With PBEsol, we obtain for MnCoPtPd (Pmm2) (uniaxial strain ε = -1% along [100]) a net magnetization of 0.00 μB per atom.

With PBEsol, we obtain for CrTiHfN3 (I4mm) (+4.5% shear, axes [110] and [001]) a calculated band gap Eg of 0.00 eV.

With PBEsol, we obtain for ordered Cd0.2Zn0.8Se0.2Te0.8 (R-3m) a heat of formation of -0.21 eV/atom.

Calculations on cubic CaF2 with PBEsol yield a calculated band gap Eg of 6.97 eV. As measured, CaF2 (Fm-3m) has a band gap of 12.0 eV (fluorite).

With r2SCAN+rVV10, we obtain for MnAg2Sn (Fm-3m) a volume per atom of 18.1 Å^3/atom.

With PET-OMat-S (machine-learned potential), we obtain for Fe2PtNi5 (Pmm2) a B0 of 148 GPa.

Calculations on KCaCO3F (P-6m2) (under biaxial strain of -1% in the (0001) plane) with revTPSS (remark: doubtful) yield a directionally averaged hole effective mass (harmonic mean) of 1.410 m_0.

Calculations on Cs2LiInCl6 (Fm-3m) with HSE06@PBE yield a calculated lowest direct bandgap of 4.058 eV.

Calculations on In4NP3 (R3m) with PET-MAD-S 1.6 (machine-learned potential) yield a heat of formation of -0.19 eV/atom.

With HSE06@PBE, we obtain for SrSe (Fm-3m) (at the lattice parameters of SrTe) a calculated lowest direct bandgap of 3.098 eV. Experiment gives unstrained SrSe (NaCl structure, Fm-3m) a smallest direct gap of 4.47 eV (2 K, at X).

Calculations on wurtzite BP (P6_3mc) with MACE-MPA-0 (machine-learned potential) yield a volume per atom of 11.8 Å^3/atom. In experiments on BP (F-43m), the volume is 11.68 Å³/atom (diffraction).

With r²SCAN, we obtain for ordered Zr0.5Ti0.5WSi2 (Pmm2) (pressurized to 16 GPa) a unit-cell parameter a of 3.100 Å, a lattice parameter b of 7.789 Å, a c lattice constant of 4.751 Å, a calculated density of 8.960 g/cc, a ⟨dNN⟩ of 2.542 Å and a d_min(Si–first shell) of 2.510 Å.